## Pt$_3$Ti$_2$Se$_{10}$ (P$\bar{3}$m1)
PBE+D3(BJ) results
a-axis length: 3.675 angstrom
lattice constant c: 26.38 angstrom

## willemite-II trisilicon tetranitride (I$\bar{4}$3d), substitutional O impurity at the N site, 12.5% O
r2SCAN meta-GGA results
a-axis length: 6.476 angstrom
⟨d$_{NN}$⟩ (dopant site, 3-fold coordination): 1.810 angstrom
relative change in volume per atom: 1.587 %

## GaInO$_3$ II
DFT-LDA results
a-axis length: 3.300 angstrom
lattice constant c: 11.95 angstrom
observed: a = 3.31, c = 12.039 Å (diffraction)

## GeSiO$_4$ (P$\bar{4}$2$_1$m)
DFT (PBE) results
a-axis length: 4.354 angstrom
lattice constant c: 5.611 angstrom
D$_{calc}$: 5.141 g cm⁻³
mean nearest-neighbor separation: 1.804 angstrom
shortest interatomic contact: 1.787 angstrom

## Al$_4$Ru$_3$Ni (Im$\bar{3}$m), substitutional Pt impurity at the Ni site, 1 in 4
DFT (PBEsol) results
a-axis length: 5.918 angstrom
⟨d$_{NN}$⟩ (dopant site, 8-fold coordination): 2.607 angstrom
relative change in volume per atom: 0.889 %

## In$_4$O$_3$Te$_3$ (Cm)
DFT (PBEsol) results
a-axis length: 13.74 angstrom
unit cell dimension b: 4.173 angstrom
lattice constant c: 7.957 angstrom
D$_{calc}$: 6.493 g cm⁻³
mean nearest-neighbor separation: 2.342 angstrom
lattice angle β of the conventional cell: 93.52 degrees

## MoHfSi (Pnma), substitutional Al impurity at the Si site, 12.5% Al
DFT (PBEsol) results
a-axis length: 6.920 angstrom
unit cell dimension b: 3.458 angstrom
lattice constant c: 8.173 angstrom
⟨d$_{NN}$⟩ (dopant site, 9-fold coordination): 2.705 angstrom
relative change in volume per atom: 0.817 %

## pyrite-type tin(IV) oxide, substitutional In impurity at the Sn site, 1 in 8
DFT (PBE) results
a-axis length: 5.192 angstrom
⟨d$_{NN}$⟩ (dopant site, 6-fold coordination): 2.192 angstrom
relative change in volume per atom: 1.289 %